First-principles data

Q: What does PBEsol give for In2GaSb3 in Imm2 (+1.2% uniaxial strain along [100])?
A: The lowest ω_opt(Γ) (< 0 if imaginary) is 39.61 cm-1.

Q: What does LDA give for HfSiC2 in P3m1?
A: The hole effective mass (harmonic mean over directions) is 1.056 m₀.

Task: estimate the PBEsol result for TaWSe2Te2 in P3m1 (under biaxial strain of +0.75% in the (0001) plane) (remark: doubtful).
Answer: average DOS within approximately ±0.4 eV of the Fermi level 0.451 states/eV per atom

Task: estimate the PBE result for NaHZnP2O7 in P-1 (+1.5% [100] uniaxial strain).
Answer: largest Na–ligand distance in the first coordination shell 2.825 angstrom and mean strain normal to the load axis -0.518 %

Task: estimate the r2SCAN result for TaNb3V2N6 in P3m1 (+1.5% biaxial strain in the (0001) plane).
Answer: perpendicular strain ε⊥ along the (0001) normal -0.478 %

Q: What does LDA give for HgCePd in P-62m (remark: doubtful)?
A: The magnetization M is 0.2 Bohr magnetons per atom.

Task: estimate the rSCAN result for InGa2As3 in P3m1.
Answer: calculated band gap 0.2 eV

Task: estimate the PBEsol result for TaNbO5 in Pmn21 (under biaxial strain of +1.5% in the (001) plane).
Answer: largest O–ligand distance in the first coordination shell 2.194 angstrom and perpendicular strain ε⊥ along the (001) normal -1.233 %

Q: What does optB88-vdW give for PbBi6Te10 in R-3m (under biaxial strain of -1.5% in the (0001) plane)?
A: The calculated direct band gap is 0.260 eV.

Task: estimate the PBE result for RhCu2Al6 in C2/m (at 5 GPa).
Answer: cell volume per atom 16 Å3/atom

Task: estimate the RPBE result for ordered In0.5Al0.5Sb in P3m1 (under biaxial strain of +0.5% in the (0001) plane).
Answer: cell volume per atom 35 Å3/atom

Q: What does r²SCAN+rVV10 give for Pb3STe2 in I4/mmm (remark: doubtful: it includes the strain energy of another functional's geometry)?
A: The E_f is -0.5 eV per atom.

Q: What does PBEsol give for ordered Na0.5Li0.5Mn2S4 in F-43m?
A: The magnetization M is 0.7 Bohr magnetons per atom.

Task: estimate the PBEsol+D3(BJ) result for Hg5Se4Te in I-4m2.
Answer: E_f -0.1 eV per atom

Q: What does SevenNet-0 (machine-learned potential) give for ordered Sn0.6Si0.4 in Cm (under biaxial strain of -3% in the (001) plane)?
A: The strain energy Es is 9.777 meV/atom and the average in-plane stress (tensile positive) is -1.722 GPa.

Task: estimate the PBE+D3(BJ) result for tetragonal BiOCl in P4/nmm (+1.5% uniaxial strain along [110]).
Answer: mean strain normal to the load axis -0.526 %

Task: estimate the RPBE result for a 2D sheet of GaS (gallium monosulfide).
Answer: lowest ω_opt(Γ) (< 0 if imaginary) 70.88 cm-1

Task: estimate the LDA result for TmAgGe in P-62m (-3% biaxial strain in the (0001) plane).
Answer: lattice parameter a 6.696 angstrom, unit-cell parameter c 4.304 angstrom, density ρ 10.41 g/cm^3, avg. NN distance rNN 2.691 angstrom, shortest bond length from Ge to its first coordination sphere 2.589 angstrom and largest Ge–ligand distance in the first coordination shell 2.934 angstrom
In experiments on unstrained TmAgGe (hexagonal AlNiZr-type (ordered Fe2P), P-62m), a = 7.05, c = 4.14 Å (300 K, powder X-ray diffraction).

Task: estimate the PET-OMat-S (machine-learned potential) result for Pt4Ni2Ge3 in Amm2.
Answer: G_VRH 26.02 GPa and E_Hill 74.24 GPa

Q: What does mBJ give for Li2InBiS4 in C2/m?
A: The electron effective mass m* is 0.89 m₀.

Q: What does LDA+SOC give for a 2D sheet of As2Te3 (diarsenic tritelluride) (both in-plane lattice constants changed by +0.8%)?
A: The electron affinity (EA) is 4.5 eV.

Task: estimate the PBEsol result for ZnMnTe2 in Cm (using the CdMnTe2 cell parameters).
Answer: magnetization M 0.0 Bohr magnetons per atom

Q: What does PET-OMat-S (machine-learned potential) give for CeCo2SnGe in I4mm?
A: The lowest ω_opt(Γ) (< 0 if imaginary) is 92.94 cm-1.

Task: estimate the r2SCAN result for antiperovskite Mn3GaC (FM).
Answer: magnetization M 1.6 Bohr magnetons per atom
As measured, Mn3GaC (Pm-3m) has a saturation moment per atom of 0.6622 μB (powder, in a saturating field, 4.2 K, high-field magnetisation).

Q: What does PBE give for Nb3NiZn in I4mm (+1.6% [100] uniaxial strain)?
A: The average DOS within approximately ±0.2 eV of the Fermi level is 0.702 states/eV per atom, the strain energy Es is 1.370 meV/atom and the uniaxial normal stress (compression negative) is 1.985 GPa.

Task: estimate the AM05 result for tetragonal rutile tin(IV) oxide (under biaxial strain of +1% in the (110) plane) (remark: without LO-TO splitting).
Answer: top zone-centre optical mode 727 cm-1
In the lab, unstrained SnO2 (rutile, P42/mnm) shows a highest zone-centre phonon of 776 cm⁻¹ (single crystal, B2g, Raman).

Task: estimate the PBEsol result for SrHgAsBr in Pmm2 (remark: without LO-TO splitting).
Answer: top zone-centre optical mode 216 cm-1

Task: estimate the PBEsol result for CoNi2Cu3Sn2 in Pm (-3% [100] uniaxial strain).
Answer: lattice parameter a 4.558 angstrom, b-axis length 4.277 angstrom, unit-cell parameter c 5.278 angstrom, density ρ 9.754 g/cm^3, avg. NN distance rNN 2.561 angstrom and shortest bond length from Co to its first coordination sphere 2.559 angstrom

Q: What does WC give for Cs2PdF6 in Fm-3m?
A: The cell volume per atom is 19 Å3/atom.
When Cs2PdF6 (Fm-3m) is measured, the volume is 20.25 Å³/atom (diffraction).

Task: estimate the PET-OMat-S (machine-learned potential) result for ordered AgInI0.5Cl0.5Br in P4mm (remark: without LO-TO splitting).
Answer: top zone-centre optical mode 139 cm-1

Q: What does PBE give for NdFe6Ga6 in Immm?
A: The E_f is -0.3 eV per atom.

Task: estimate the rev-vdW-DF2 result for Pb2CdCl6 in P3m1.
Answer: electron effective mass m* 0.58 m₀